orthorhombic InLuS3 (Cmc21, orthorhombic) was studied in r2SCAN-L (remark: doubtful: it includes the strain energy of another functional's geometry), where its E_f equals -1.47 eV per atom.
Within r²SCAN, monoclinic Al5IrTi2 (C2/m, monoclinic) is found to have a volume per atom of 15.3 Å³/atom.
Measurements on KAg3CdC6N6 (P312) find a highest zone-centre phonon of 2167 cm⁻¹ (295 K, Raman spectroscopy). KAg3CdC6N6 (P312) was studied in GGA-PBEsol (remark: without LO-TO splitting), where its highest phonon wavenumber at q = 0 (without LO–TO splitting) equals 2205 cm^-1.
trigonal AsCaO6Sb (P312, trigonal) was studied in SCAN, where its calculated E_gap equals 3.82 eV.
Within HISS, TaIrCo4 (F-43m) (+0.75% biaxial strain in the (001) plane) is found to have a net spin moment of 1.26 μB per atom.
Within r²SCAN, monoclinic Ag4Pb (C2/m, monoclinic) (remark: doubtful: the cells may differ in a second way, such as a distortion that only some of them made, so their differences needn't come from the stated change) is found to have an electronic density of states near the Fermi level (within about 0.2 eV) of 0.245 states/eV per atom.
MnAu3Ga (P21/m) was studied in HSE06, where its net spin moment equals 0.91 μB per atom.
Within r²SCAN, rhombohedral CdMn3O4 (R-3m, rhombohedral) is found to have an effective mass of electrons of 0.26 m_0.
Within HSE06, tetragonal BiGa2Ir4Nb4Sb (I-4, tetragonal) (shear strain of +6.75% between the [110] and [001] directions) is found to have a calculated E_gap of 0.98 eV.
Within rev-vdW-DF2, YAg (Cmcm) is found to have an electronic density of states near the Fermi level (within about 0.2 eV) of 0.919 states/eV per atom and a ⟨vF⟩ of 3.069 10⁵ m/s.
Within r2SCAN+D3(BJ), hexagonal Nb2S6W (P-6m2, hexagonal) (external pressure of 1 GPa) is found to have a cell parameter a of 3.263 angstrom, a c of 18.42 angstrom, a density of 5.493 g/cm3, an average distance from each atom to its closest neighbor of 2.442 angstrom, a minimum first-shell distance around S of 2.424 angstrom and a maximum distance from S to its first-shell neighbors of 2.457 angstrom.
HfVO4 (P-421m) (on the lattice of HfNbO4) was studied in TPSS, where its electronic density of states near the Fermi level (within about 0.4 eV) equals 0.296 states/eV per atom, its spin polarisation near the Fermi level equals 98.32 % and its largest on-site spin moment equals 1.010 μ_B.
Within GGA-PBEsol, rhombohedral Cu6F8Sr (R-3, rhombohedral) (biaxial ε∥ = +2.25%, (0001) plane) is found to have a volume per atom of 12.5 Å³/atom.
Within PET-OMat-S (machine-learned potential), HgInPSe (R3m) is found to have a compression modulus of 48 GPa.
rhombohedral Li6MoO6 (R-3, rhombohedral) was studied in GGA-PBEsol (remark: without LO-TO splitting), where its highest phonon wavenumber at q = 0 (without LO–TO splitting) equals 743 cm^-1.
tetragonal Bi4CuPd3Sr2 (P-4m2, tetragonal) (-1.6% axial strain in the [100] direction) was studied in optB86b-vdW, where its electronic density of states near the Fermi level (within about 0.2 eV) equals 0.451 states/eV per atom.
Within rev-vdW-DF2, monoclinic Hf3S2Se10Ti3 (Cm, monoclinic) is found to have an electronic density of states near the Fermi level (within about 0.4 eV) of 0.277 states/eV per atom.
tetragonal FeMnNi5Pd (P4/mmm, tetragonal) was studied in PET-OMat-S (machine-learned potential) (remark: without LO-TO splitting), where its highest phonon wavenumber at q = 0 (without LO–TO splitting) equals 271 cm^-1.
cubic Cs3H6Rh (Fm-3m, cubic) was studied in GAM (remark: doubtful), where its effective mass of electrons equals 0.62 m_0.
monoclinic C3Hf2Ru2 (C2/m, monoclinic) was studied in r²SCAN, where its average of the 4 shortest interatomic distances from the Ru site equals 2.057 angstrom.
trigonal GeSi2 (P-3m1, trigonal) (biaxial ε∥ = -2.4%, (0001) plane) was studied in BEEF-vdW, where its calculated min. direct gap equals 1.012 eV.
monoclinic MgMnO2 (P21/m, monoclinic) (shear strain of +2.25% between the [100] and [010] directions) was studied in r²SCAN, where its average distance from each atom to its closest neighbor equals 2.113 angstrom, its minimum first-shell distance around Mg equals 2.095 angstrom and its maximum distance from Mg to its first-shell neighbors equals 2.165 angstrom.
Within GW (G0W0 from r2SCAN), a sheet of WMoS3Se (+2% uniaxial strain in its plane, at right angles to a shortest lattice vector, other dimensions held) is found to have a calculated min. direct gap of 2.502 eV.
NaCd2AlTe4 (I-42m) was studied in GGA-PBEsol, where its ΘD (elastic) equals 146.9 K.
Within PBEsol+D3(BJ), C5H6N2O4 (P-1) (at 3 GPa) (remark: doubtful) is found to have an effective mass of electrons of 2.70 m_0.
Sr2ScNbO6 (I4/m) was studied in optPBE-vdW, where its volume per atom equals 13.4 Å³/atom.
NaScS2 (P63/mmc) was studied in r²SCAN, where its E_f equals -2.01 eV per atom.
Within PBEsol+DMFT, tetragonal Al4LaRhSi2 (P4/mmm, tetragonal) is found to have a largest paramagnetic-state d-shell local moment at long times of 0.024 μ_B, a max. d-shell μ_inst of 1.077 μ_B and a quasiparticle mass renormalization of 1.003.
tetragonal CuInO3Pb2S (P4/nmm, tetragonal) was studied in GGA-PBEsol, where its volume per atom equals 16.0 Å³/atom.
Within HSE06+D3(BJ), triclinic bismuth diselenide (P-1, triclinic) is found to have a calculated min. direct gap of 1.085 eV and a hole conductivity effective mass (directional harmonic mean) of 0.319 m_0.
Within GGA-PBEsol, monoclinic As3Mg2PSn2 (Pm, monoclinic) is found to have an energy per atom referenced to the C2 atomic arrangement of 31.74 meV atom⁻¹.
monoclinic Gd3O3Sb (C2/m, monoclinic) (external pressure of 20 GPa) was studied in GGA-PBEsol (remark: not the ground state), where its largest on-site spin moment equals 6.793 μ_B.